Simulation summary

PET-OMat-S (machine-learned potential) predicts that Mg4CdZnO6 (magnesium cadmium zinc oxide) in P-3m1 has a min. optical phonon freq. at Γ (imag. as negative) of 71.87 cm-1. PBE predicts that Li2PbO3 (lithium lead oxide) in Cmc21 (using the Li2GeO3 cell parameters) has a computed Eg (direct) of 1.133 eV. PBE gives SrIBr in P4/nmm an a of 5.506 Å, a lattice parameter c of 7.747 Å, a density of 4.164 g cm⁻³, an average nearest-neighbour interatomic distance of 3.341 Å, a shortest I–neighbor distance in the first coordination shell of 3.450 Å and a maximum first-shell bond length around iodine of 3.893 Å. PBE predicts that GeSi2Ti2Zr in Cmmm (+1.5% [100] uniaxial strain) has an a of 3.815 Å, a lattice parameter b of 4.555 Å, a lattice parameter c of 11.33 Å, a density of 5.327 g cm⁻³, an average nearest-neighbour interatomic distance of 2.640 Å and a shortest Si–neighbor distance in the first coordination shell of 2.596 Å. PBE predicts that a sheet of ReSSe has a density of states N(E) averaged over approximately EF ± 0.2 eV of 0.788 states/eV per atom and an average two-dimensional elastic modulus E2D of 76.64 N/m. revPBE gives Pt2Si3 (platinum silicide) in P63/mmc a density of states N(E) averaged over approximately EF ± 0.2 eV of 0.309 states/eV per atom. In the lab, BrRb (Fm-3m) shows a volume of 40.65 Å³/atom (diffraction). r2SCAN gives rock salt BrRb a volume of 41.5 Å^3/atom. LDA predicts that α-Y (+1.5% [11-20] uniaxial strain) has a density of states N(E) averaged over approximately EF ± 0.2 eV of 1.887 states/eV per atom, an average vF of 2.653 10⁵ m/s, an energy relative to the unstrained structure of 1.329 meV atom⁻¹ and a longitudinal stress in uniaxial tension (+) or compression (−) of 0.958 GPa. PBE gives Ga3ScAl2N6 (gallium scandium aluminum nitride) in P31m (remark: doubtful: it includes the strain energy of another functional's geometry) a formation energy of -0.95 eV atom⁻¹. PW91 predicts that LaNiInGa intermetallic in Cmmm has a computed bandgap energy of 0.00 eV. When NbPd3 (I4/mmm) is measured, the volume is 15.01 Å³/atom (diffraction). PBE predicts that D022 NbPd3 in I4/mmm has a volume of 15.6 Å^3/atom. PBE+D3(BJ) gives WMo3S8 in P-6m2 (-1% biaxial strain in the (0001) plane) a directionally averaged hole effective mass (harmonic mean) of 0.771 m0, an energy relative to the unstrained structure of 3.429 meV atom⁻¹ and an average in-plane normal stress (+ tensile, − compressive) of -2.998 GPa. Tersoff (force field) predicts that SiGe in R3m (-3% biaxial strain in the (11-20) plane, other dimensions held) has an energy relative to the unstrained structure of 27.17 meV atom⁻¹ and an average in-plane normal stress (+ tensile, − compressive) of -7.296 GPa. r2SCAN predicts that TiHf2NbO8 (titanium hafnium niobium oxide) in P2 (+0.75% [010] uniaxial strain) has a maximum site-projected spin moment of 0.521 μ_B. PBEsol predicts that cubic BaO3Ti (+1% [001] uniaxial strain) has a directionally averaged hole effective mass (harmonic mean) of 1.099 m0, an energy relative to the unstrained structure of 0.983 meV atom⁻¹ and a longitudinal stress in uniaxial tension (+) or compression (−) of 2.457 GPa. LDA gives CdHgS2 in P3m1 (-2% uniaxial strain along [11-20]) (remark: doubtful: the gap is so narrow that the bands may be crossed or inverted) a computed bandgap energy of 0.14 eV.